ordered Si$_{0.5}$Ge$_{0.5}$ in P6$_3$/mmc by optB88-vdW -> D(E) averaged from about 0.2 eV below to about 0.2 eV above E$_F$ 0.367 states/eV per atom, mean Fermi velocity ⟨v$_F$⟩ 11.15 10⁵ m/s
WS$_2$ in P2$_1$/c, -2% uniaxial strain along [001] by GFN1-xTB (tight binding) -> atomic volume 16.9 A^3/atom; vs experimental value: unstrained WS2 (R3m): volume 17.74 Å³/atom (diffraction)
Ta$_2$W$_2$Ge$_3$Si$_5$ in Pm by PET-OMAD-S (machine-learned potential) -> minimum optical phonon frequency ω$_{min}$ at the Γ point (imaginary modes negative) 111.4 cm⁻¹
HfSnS2Se2 in P3m1, +3% biaxial strain in the (0001) plane, other dimensions held by HSE06@PBE -> theoretical E$_g$^dir 2.127 eV
Sb$_2$SSeI$_2$ in Pmn2$_1$ by PBE+D4 -> theoretical VBM–CBM gap 1.39 eV
Mg2Zn2SeTe3 in Pmm2, +5.4% shear strain between [001] and [010] by GLLB-SC -> theoretical VBM–CBM gap 2.25 eV
TaV$_3$O$_8$ in Amm2 by DFT (PBEsol) -> net magnetization 0.33 Bohr magnetons per atom
GeP, freestanding sheet, +0.75% biaxial strain in its plane by HSE06 hybrid DFT -> EA 3.64 eV
MnPbSTe in R3m by MACE-MPA-0 (machine-learned potential) (remark: not the ground state; doubtful: it relaxed to a cell whose proportions differ from the given one's by over 8%) -> atomic volume 25.4 A^3/atom
SrAl$_2$TiO$_6$ in R32 by DFT (PBEsol) (remark: doubtful) -> electron effective mass m* 1.50 mₑ
K$_2$TeCl$_6$ in Fm$\bar{3}$m by MACE-MPA-0 (machine-learned potential) -> G$_H$ 3.48 GPa, Young's modulus (Voigt–Reuss–Hill average) 9.24 GPa, second-order elastic constant C$_{11}$ 11.70 GPa, second-order elastic constant C$_{12}$ 7.53 GPa, second-order elastic constant C$_{44}$ 4.91 GPa, Voigt-Reuss-Hill Poisson ratio ν$_{VRH}$ 0.327
In$_2$GaP$_3$ in Imm2 by DFT (PBEsol) -> lattice parameter a 4.043 Å, cell length b 12.15 Å, lattice parameter c 5.744 Å, ρ 4.618 g/cm3, average nearest-neighbor distance 2.420 Å